Simulation summary

Formula  Symmetry  Case  experiment  Functional  Remark  Result
tetragonal Mo2Co  I4/mcm  -  -  r²SCAN  without LO-TO splitting  highest-frequency Γ mode without LO–TO splitting 327 cm⁻¹
tetragonal TaAu2  I4/mmm  -  -  PET-OMAD-S (machine-learned potential)  -  min. optical phonon freq. at Γ (imag. as negative) 120.7 cm⁻¹
monoclinic ZrTiSi4  C2/m  -  -  r²SCAN  -  a-axis length 9.398 Å; lattice parameter b 3.073 Å; cell length c 6.789 Å; volumetric mass density 4.562 g/cm^3; mean distance to the closest neighbouring atom 2.627 Å; conventional unit-cell parameter β 111.0 deg
tetragonal BaFBr  P4/nmm  in the unit cell of SrFBr  unstrained BaFBr (P4/nmm): band gap = 8.3 eV (excitation spectrum threshold)  r²SCAN  -  calculated band gap Eg 4.95 eV